Calculated properties

compound  space group  system  functional  result  expt.
PdGeS4  P2/m  -  HSE06+D3  lattice constant a 5.660 Å; lattice constant b 3.438 Å; lattice constant c 5.932 Å; density 4.421 g/cm³; mean distance to the nearest neighbour 2.359 Å; mean distance from Pd to its 6 nearest neighbours 2.362 Å  -
4H-ZnS  P6₃mc  Ni_Zn (site 2 of 2), 1 in 16  r²SCAN  lattice constant a 3.804 Å; lattice constant c 12.42 Å; mean distance from the doped site to its 4 nearest neighbours 2.278 Å; change in volume per atom -0.674 %  -
Nb₆MnRh  Pm-3  -  r²SCAN  lattice constant a 5.110 Å  -
SrMg₃Ag₂  P6/mmm  -  r²SCAN  lattice constant a 6.045 Å; lattice constant c 4.581 Å  -
Ba₂BiTaO₆  C2/m  Ru_Ta, 1 in 4  r²SCAN  lattice constant a 10.44 Å; lattice constant b 6.031 Å; lattice constant c 6.088 Å; mean distance from the doped site to its 6 nearest neighbours 1.975 Å; change in volume per atom -0.841 %  -
RuAl2  Fddd  -  r²SCAN  lattice constant a 4.707 Å; lattice constant b 7.979 Å; lattice constant c 8.783 Å  a = 4.715 Å (on the paper's own axes)
MnIr₂Ga  Fm-3m  Cr_Mn, 1 in 8  r²SCAN  lattice constant a 6.046 Å; mean distance from the doped site to its 8 nearest neighbours 2.585 Å; change in volume per atom 0.038 %  -
SrAg₂Al₅  Immm  Cd_Ag, 1 in 8  r²SCAN  lattice constant a 4.187 Å; lattice constant b 7.508 Å; lattice constant c 10.18 Å; mean distance from the doped site to its 7 nearest neighbours 2.764 Å; change in volume per atom 0.869 %  -
Sr₃Mg₂In₉  C2/m  Ag_In (8-fold site), 1 in 18  r²SCAN  lattice constant a 15.30 Å; lattice constant b 10.64 Å; lattice constant c 4.906 Å; mean distance from the doped site to its 8 nearest neighbours 2.975 Å; change in volume per atom -1.858 %  -
MgLa2GeO6  R-3  -  HSE06  lattice constant a 5.515 Å; lattice constant c 13.29 Å  -
AgSnInSe₃  Cmcm  Sb_Sn, 1 in 6  r²SCAN  lattice constant a 3.941 Å; lattice constant b 14.01 Å; lattice constant c 11.01 Å; mean distance from the doped site to its 6 nearest neighbours 2.923 Å; change in volume per atom -1.216 %  -
Sc₃CoIn₃Ge₂  P-62m  -  r²SCAN  lattice constant a 7.038 Å; lattice constant c 4.030 Å; density 6.566 g/cm³; mean distance to the nearest neighbour 2.712 Å; shortest distance between two atoms 2.649 Å  -